SnGe2Si (I2_12_12_1) was studied in DFT-PBEsol, where its volume per atom equals 24.7 Å³/atom.
Within MACE-MPA-0+D3(BJ) (machine-learned potential), cubic LaAlO3 (Pm-3m) is found to have a volume per atom of 10.9 Å³/atom. Experiment gives it a volume of 11.08 Å³/atom (diffraction).
Within DFT-PBEsol, ZnHg2Cd2S5 (Imm2) is found to have a volume per atom of 23.9 Å³/atom.
Within revPBE+D3(BJ), In2AlP2As (Cm) is found to have a volume per atom of 24.2 Å³/atom.
Within MACE-MPA-0 (machine-learned potential), MnLi5NaCl8 (Immm) is found to have a volume per atom of 19.7 Å³/atom.
Within DFT-PBEsol, SnSi3CGe3 (Cm) is found to have a volume per atom of 19.7 Å³/atom.
GaInS2 (P-3m1) was studied in PET-OMat-S+D3(BJ) (machine-learned potential), where its volume per atom equals 23.9 Å³/atom.
V2Ti3Zr3C4N4 (P2/m) was studied in MACE-MPA-0 (machine-learned potential), where its volume per atom equals 10.8 Å³/atom.
Within DFT-PBEsol, Li3NaI4 (Pm-3m) is found to have a volume per atom of 27.7 Å³/atom.
NbMoB4 (Immm) was studied in PET-OMAD-S (machine-learned potential), where its volume per atom equals 8.9 Å³/atom.
Within SevenNet-l3i5+D3(BJ) (machine-learned potential), 1T-SnSe2 (P-3m1) is found to have a volume per atom of 26.2 Å³/atom. In experiments on it, the volume is 25.64 Å³/atom (diffraction).
Within DFT-PBEsol, beta-Sn3N4 (P63/m) is found to have a volume per atom of 16.6 Å³/atom.